DFT results

## MoSiC2 [#186]
SCAN results
volume per atom: 11.6 Å^3/atom

## BaLaZn2Sb2 [P-3m1]
r²SCAN results
phonon-limited basal-plane resistivity at 300 K: 102.2 micro-ohm cm
phonon-limited resistivity along the c axis at 300 K: 100.3 micro-ohm cm
λe-ph: 0.660
electron mean free path at 300 K: 2.672 nm

## SnPbSi2O8 [#12]
PBEsol results
formation energy per atom: -1.91 eV/atom

## otavite (cadmium carbonate)
PET-OMAD-S (machine-learned potential) results
remark: without LO-TO splitting
highest phonon wavenumber at q = 0 (without LO–TO splitting): 1378 1/cm
experimental value: highest zone-centre phonon = 1393 cm⁻¹ (powder, Raman at ambient conditions)

## CsK2AsO4 [#121]
r²SCAN+D4 results
formation energy per atom: -1.87 eV/atom

## CdHgZn4S6 [#156]
r²SCAN results
computed bandgap: 1.19 eV

## ilmenite-type nickel titanate
HSE06 results
remark: not the ground state
minimum optical phonon frequency ω_min at the Γ point (imaginary modes negative): 190.9 1/cm

## Al4P3Sb [#121]
HSE06 results
computed bandgap: 1.75 eV

## Sr2Au [#58], +2.4% biaxial strain in the (010) plane
PBEsol results
computed bandgap: 0.00 eV

## FeO4 [I-42m], at 6 GPa
optB88-vdW results
minimum optical phonon frequency ω_min at the Γ point (imaginary modes negative): 134.4 1/cm

## TiSi4C5 [I-4]
PBEsol results
remark: doubtful
directionally averaged hole effective mass (harmonic mean): 1.197 mₑ

## BaAu2O4 [#88], +1.2% uniaxial strain along [001]
r²SCAN results
volume per atom: 15.4 Å^3/atom
experimental value: unstrained BaAu2O4 (I41/a): volume = 15.14 Å³/atom (diffraction)

## RbSnSb [#160]
PET-MAD-S 1.6 (machine-learned potential) results
remark: without LO-TO splitting
highest phonon wavenumber at q = 0 (without LO–TO splitting): 167 1/cm

## Hf3ZrCN3 [#123]
HISS results
computed bandgap: 0.00 eV

## RhPt3 [P4/mmm]
r²SCAN results
resistivity–mean free path product in the basal plane: 3.740 10⁻¹⁶ Ω m²
ρ × λ parallel to the c axis: 4.505 10⁻¹⁶ Ω m²
relative total energy (Pm-3m phase taken as zero): 0.80 meV atom⁻¹

## SrLaCu2Sb2 [P-3m1]
PBEsol results
resistivity–mean free path product in the basal plane: 23.23 10⁻¹⁶ Ω m²
ρ × λ parallel to the c axis: 124.3 10⁻¹⁶ Ω m²
ν_VRH: 0.248
polycrystalline longitudinal sound velocity: 4.190 km s⁻¹
polycrystalline shear wave velocity: 2.424 km s⁻¹
Debye temperature from elastic constants: 275.6 K

## NbAu [Cmme]
r²SCAN+SOC results
density of states within about 0.2 eV of the Fermi energy: 0.642 states/eV per atom
average Fermi velocity: 5.119 10⁵ m/s

## MgCdHg4Te6 [#156]
PBEsol results
volume per atom: 34.3 Å^3/atom

## HfTe2 (hafnium ditelluride) [#186], at 3 GPa
LDA+SOC results
density of states within about 0.2 eV of the Fermi energy: 0.333 states/eV per atom

## Be3CdZn2Se6 [#156]
r²SCAN+D3(BJ)-ATM results
directionally averaged hole effective mass (harmonic mean): 0.508 mₑ

## AlNbO4 [I-4m2], started as Imm2
SCAN+rVV10 results
relative total energy (I-4m2 phase taken as zero): 0.01 meV atom⁻¹

## AgGaSe2 [P-4m2], +1.6% uniaxial strain along [110]
PBEsol results
volume per atom: 24.4 Å^3/atom
experimental value: unstrained AgGaSe2 (I-42d): volume = 24.42 Å³/atom (diffraction)

## RaMgPH [#156]
PBEsol results
remark: without LO-TO splitting
highest phonon wavenumber at q = 0 (without LO–TO splitting): 941 1/cm

## VNi [P21/m], +1.6% uniaxial strain along [010], other dimensions held
PBEsol results
remark: without LO-TO splitting
highest phonon wavenumber at q = 0 (without LO–TO splitting): 288 1/cm